{"compound": "AgGePS", "space_group": "Pca21", "method": "r2SCAN", "volume [Å³/atom]": 21.5}
{"compound": "Na3Sn", "space_group": "I4/mmm", "system": "(100) surface", "method": "r2SCAN", "surface energy [J/m2]": 0.37}
{"compound": "AlSiW", "space_group": "P3212", "system": "(2-1-11) facet", "method": "LDA", "work function [eV]": 4.74}
{"compound": "AlCr4S8", "space_group": "F-43m", "method": "r2SCAN", "theoretical band gap [eV]": 0.00}
{"compound": "Ag2Cl4I", "space_group": "C2/m", "method": "r2SCAN+D4", "volume [Å³/atom]": 28.2}
{"compound": "In2SbAs", "space_group": "P-4m2", "system": "Sn on As's site", "method": "r2SCAN+rVV10, against HSE06's band edges", "defect's acceptor level, above the valence-band top [eV]": 0.05, "defect's deepest level, from the nearer band edge [eV]": 0.05}
{"compound": "orthorhombic SiSr2", "method": "HSE06", "theoretical band gap [eV]": 0.82}
{"compound": "Ag2GeHgO4", "space_group": "Fmm2", "method": "r2SCAN", "net magnetic moment [μB/atom]": 0.00}
{"compound": "Ge4Sc5", "space_group": "Cmce", "method": "r2SCAN", "formation energy [eV/atom]": -0.93}
{"compound": "CeRbTe2", "space_group": "R-3m", "method": "PBEsol", "volume [Å³/atom]": 38.5, "measured": "volume 39.57 Å³/atom (diffraction)"}
{"compound": "ZrNbGa6", "space_group": "P4/mmm", "method": "r2SCAN", "bulk modulus [GPa]": 122}
{"compound": "ordered MgSn0.5Si0.5N2", "space_group": "I-42m", "system": "(112) facet", "method": "r2SCAN", "remark": "may be polar", "surface energy [J/m2]": 2.56}
{"compound": "ordered MgTe0.25Se0.75", "space_group": "P-43m", "method": "HSE06", "theoretical least direct gap [eV]": 3.02, "theoretical band gap with spin-orbit coupling [eV]": 2.81}
{"compound": "Sn2Te3", "space_group": "R-3m", "method": "r2SCAN", "volume [Å³/atom]": 32.8}
{"compound": "GeTi3", "space_group": "I-4", "system": "(110) facet", "method": "r2SCAN", "work function [eV]": 3.74}
{"compound": "Ag3Pd3Sc2", "space_group": "Pmmm", "method": "r2SCAN", "net magnetic moment [μB/atom]": 0.00}
{"compound": "La2O4", "space_group": "C2/m", "system": "(001) facet", "method": "r2SCAN", "surface energy [J/m2]": 0.83}
{"compound": "Cu2GeTe2Se", "space_group": "Cc", "method": "HSE06", "theoretical band gap [eV]": 0.19}
{"compound": "GaNZr2", "space_group": "P63/mmc", "system": "isolated Br impurity", "method": "PBEsol", "heat of solution of Br on N's site [eV]": 2.59, "heat of solution of Br on N's site at saturation [eV]": 4.36, "change of volume by one atom of Br on N's site [Å³]": 16.1}
{"compound": "LaMnNi4", "space_group": "P-6m2", "method": "r2SCAN", "net magnetic moment [μB/atom]": 0.83}
{"compound": "Pd3Sb", "space_group": "Pmma", "system": "(101) facet", "method": "r2SCAN", "surface energy [J/m2]": 1.16}
{"compound": "CaO6SnTi2", "space_group": "Pmn21", "system": "(110) facet", "method": "r2SCAN", "remark": "perhaps lowered by a distortion", "surface energy [J/m2]": 0.80}
{"compound": "LaO11Ta3Zr", "space_group": "P6322", "method": "r2SCAN+rVV10", "net magnetic moment [μB/atom]": 0.00}
{"compound": "C2Hf3Si", "space_group": "P63/mmc", "method": "r2SCAN", "shear modulus [GPa]": 137, "Young's modulus [GPa]": 332}